Simulation summary

HSE06@PBE predicts that a freestanding sheet of SSeW (+1% biaxial strain in its plane) has a calculated direct gap E_g,dir of 2.178 eV.
RPBE gives tetragonal intermetallic Zr2PtNi (space group P4/mmm) a volume per atom of 18 Å³/atom.
PET-OMat-S (machine-learned potential) gives monoclinic intermetallic Mo4Re (space group C2/m) (-0.5% biaxial strain in the (001) plane) an energy relative to the unstrained structure of 1.004 meV/atom and a mean in-plane normal stress in the tension-positive convention of -2.069 GPa.
CHGNet 0.3.0+D3(BJ) (machine-learned potential) gives beta-NaFeO2-type zinc germanium nitride (+1.2% biaxial strain in the (001) plane) a volume per atom of 12 Å³/atom. In experiments on unstrained ZnGeN2 (Pna21), the volume is 11.40 Å³/atom (diffraction).
GGA-PBEsol predicts that cubic zirconium ruthenium carbide ZrRu3C (space group Pm-3m) (at 6 GPa) has an electronic density of states near the Fermi level (within about 0.2 eV) of 0.282 states/eV per atom.
r2SCAN meta-GGA gives TiO2-II (space group Pbcn) (remark: doubtful) an average electron effective mass of 2.01 m_e. As measured, TiO2 (anatase, I41/amd) has an electron mass of 1 m_e (approximate).
r2SCAN meta-GGA gives Sr2BiTaO6 (space group Pmm2) (at 6 GPa) (remark: doubtful) an average electron effective mass of 1.30 m_e.
revTPSS predicts that tetragonal intermetallic Mn2CdZn (space group P4/mmm) has a magnetic moment of 1.7 Bohr magnetons per atom.